DFT results

| Crystal | Space group | Functional | Bulk modulus B<sub>0</sub> [GPa] | expt. |
|---|---|---|---|---|
| monoclinic NbKTe<sub>2</sub> | P2<sub>1</sub>/m | r2SCAN+rVV10 | 46 | - |
| Ca2Pd4Sn3 | Cmce | r2SCAN | 94 | - |
| hexagonal Hf<sub>4</sub>GeN<sub>3</sub> | P6<sub>3</sub>/mmc | r2SCAN+rVV10 | 223 | - |
| monoclinic V<sub>2</sub>TiO<sub>7</sub> | P2<sub>1</sub>/c | r2SCAN+U | 44 | - |
| orthorhombic Ti<sub>5</sub>Zr<sub>4</sub>As<sub>2</sub> | Pbam | LDA | 135 | - |
| rhombohedral ZrMg<sub>4</sub>N<sub>3</sub> | R-3m | r2SCAN | 88 | - |
| cubic GaNi<sub>2</sub>O<sub>4</sub> | Fd-3m | r2SCAN | 215 | - |
| ScAlO3 | Pbca | r2SCAN | 160 | ScAlO3 (orthorhombic perovskite, Pnma): bulk modulus = 218 GPa (298 K) |
| pyrite-type CdS<sub>2</sub> | - | r2SCAN | 67 | - |
| orthorhombic MoScBC | Cmcm | PBEsol | 232 | - |
| monoclinic MnBa<sub>2</sub>O<sub>3</sub> | C2/c | r2SCAN+U | 75 | - |
| monoclinic AgGeTaO<sub>5</sub> | C2/c | r2SCAN | 101 | - |
| rhombohedral Fe<sub>7</sub>W<sub>6</sub> | R-3m | r2SCAN | 218 | - |
| hexagonal LiC<sub>8</sub> | P6/mmm | r2SCAN | 154 | - |
| monoclinic SnNa<sub>3</sub>Cl<sub>7</sub> | Cm | r2SCAN+rVV10 | 10 | - |
| La3Si6N11 | P4bm | r2SCAN | 163 | - |
| monoclinic Mo<sub>3</sub>TiRb<sub>2</sub>O<sub>12</sub> | C2 | r2SCAN | 17 | - |
| rucklidgeite (Bi<sub>2</sub>PbTe<sub>4</sub>) | - | r2SCAN+rVV10 | 33 | bulk modulus = 41.5 GPa (powder, synchrotron X-ray diffraction in a diamond anvil cell) |
| tetragonal Pt<sub>2</sub>PdS<sub>3</sub> | P4<sub>2</sub>/mmc | r2SCAN | 132 | - |
| orthorhombic In<sub>3</sub>PtRh<sub>2</sub>Zr<sub>2</sub>Sc | Amm2 | LDA | 150 | - |
| rhombohedral Ti<sub>4</sub>Sc<sub>3</sub>N<sub>7</sub> | R3 | r2SCAN | 256 | - |
| orthorhombic Ti<sub>4</sub>YLuLa<sub>2</sub>O<sub>10</sub>S<sub>4</sub> | Amm2 | r2SCAN | 134 | - |
| trigonal Po<sub>2</sub>Te<sub>3</sub> | P3<sub>1</sub>21 | r2SCAN+rVV10 | 29 | - |
| La4Y2O9 | C2/m | r2SCAN | 136 | - |